At the HSE06+D3(BJ)-ATM level, monoclinic BiAs3SeTe5 (space group No. 8) (remark: doubtful: the step to a band edge, which was taken from another method's bands, may not hold here) shows a calculated VBM–CBM gap of 0.43 eV. According to hybrid DFT (HSE06), monoclinic NbPtS4 (space group No. 12) (P = 3 GPa) has a calculated minimum direct energy gap of 1.347 eV. According to LAK, rhombohedral Zn5S4Se (space group No. 160) has a calculated minimum direct energy gap of 2.674 eV. According to DFT (PBE), tetragonal Ni5Au3 (space group No. 139) (ε_biax = -2% in the (110) plane) has a DOS near E_F (about ±0.2 eV) of 1.469 states/eV per atom, a spin polarization near E_F of -72.42 %, a largest local magnetic moment (spin contribution) of 0.575 μB, an energy difference ΔE with respect to the unstrained lattice of 6.905 meV/atom and an average in-plane normal stress (+ tensile, − compressive) of -4.302 GPa. At the GFN1-xTB (tight binding) level, rhombohedral SnSi4Ge5 (space group No. 160) (ε_biax = -1% in the (11-20) plane) (remark: doubtful: the k-mesh, or the interpolation on it, may be too coarse) shows a DOS near E_F (about ±0.2 eV) of 0.065 states/eV per atom. At the DFT (PBEsol) level, RuNbO4 (space group P21/c) shows a magnetic moment per atom of 0.05 μB per atom. According to rSCAN, rhombohedral Hf3Zr2N5 (space group No. 166) has an average volume per atom of 11.7 Å³ per atom. At the GLLB-SC level, CdZnSi2S6 (space group R3) shows a calculated VBM–CBM gap of 2.81 eV. According to hybrid DFT (HSE06), HfTiS4 (space group Pc) has a calculated VBM–CBM gap of 1.28 eV. According to PET-OMat-S (machine-learned potential), a 2D sheet of GeSb2Te4 (+1% uniaxial strain along the shortest lattice vector) has an energy difference ΔE with respect to the unstrained lattice of 0.405 meV/atom and a 2D uniaxial stress σ (positive in tension) of 0.550 N/m. According to DFT (PBEsol), Rb2MgZnF6 (space group P4/mmm) (remark: doubtful) has a directionally averaged hole effective mass (harmonic mean) of 1.167 m₀. According to rev-vdW-DF2, W3MoSSe7 (space group P3m1) (+2% biaxial strain in the (0001) plane, other dimensions held) has an average electron effective mass of 0.47 m₀. At the PBE+D3(BJ) level, CdZnSSe (space group P3m1) (+3.6% uniaxial strain along [0001]) (remark: without LO-TO splitting) shows a highest Γ-point phonon frequency of 264 cm-1. According to DFT (r2SCAN), trigonal Te (+2.4% strain applied along the [0001] axis) has a calculated minimum direct energy gap of 0.286 eV. In experiments on unstrained Te (P3121), the band gap is 0.33 eV (298 K). According to DFT (PBEsol), tetragonal MgReSbBi (space group No. 139) has a formation enthalpy of 0.38 eV per atom. According to PBE+D3(BJ), monoclinic Zr3VS8 (space group No. 10) has a magnetic moment per atom of 0.08 μB per atom. At the DFT (PBE) level, NiAs-type MoN (space group No. 194) (-3% strain applied along the [0001] axis) shows a DOS near E_F (about ±0.2 eV) of 0.465 states/eV per atom, an average Fermi velocity of 6.876 10⁵ m/s, an energy difference ΔE with respect to the unstrained lattice of 19.26 meV/atom and a uniaxial normal stress (compression negative) of -19.84 GPa. According to CHGNet 0.3.0 (machine-learned potential), gamma-Ca2SiO4 (space group No. 62) (ε_biax = -4.5% in the (001) plane) has an average volume per atom of 13.4 Å³ per atom. In the lab, unstrained Ca2SiO4 (Pnma) shows a volume of 13.72 Å³/atom (diffraction). At the DFT (PBE) level, MgCdSn2O6 (space group R3) (+1.8% shear strain between [11-20] and [0001]) shows a directionally averaged hole effective mass (harmonic mean) of 2.387 m₀, an energy difference ΔE with respect to the unstrained lattice of 0.572 meV/atom and a shear stress of 0.768 GPa. According to MEAM (force field), CsCl-type PtAl ((001) biaxial strain, ε_∥ = +1.5%, ε_⊥ = 0) (remark: without LO-TO splitting) has a highest Γ-point phonon frequency of 337 cm-1. At the rev-vdW-DF2 level, monoclinic Ti2NbN3 (space group No. 12) (remark: doubtful: it includes the strain energy of another functional's geometry) shows an energy measured from that of the C2/m ordering with an unlike-pair fraction of 50% of -6.059 meV/atom. At the PBE+D3(BJ) level, trigonal CuBiAsCl (space group No. 156) shows an average volume per atom of 26.7 Å³ per atom. At the DFT (LDA) level, monoclinic CdZnS2 (space group No. 8) shows a directionally averaged hole effective mass (harmonic mean) of 0.329 m₀. At the PBE+D3 level, cubic LaAs (space group No. 216) shows a formation enthalpy of -1.05 eV per atom. When LaAs (NaCl structure, Fm-3m) is measured, the formation enthalpy is -73 kcal/mol.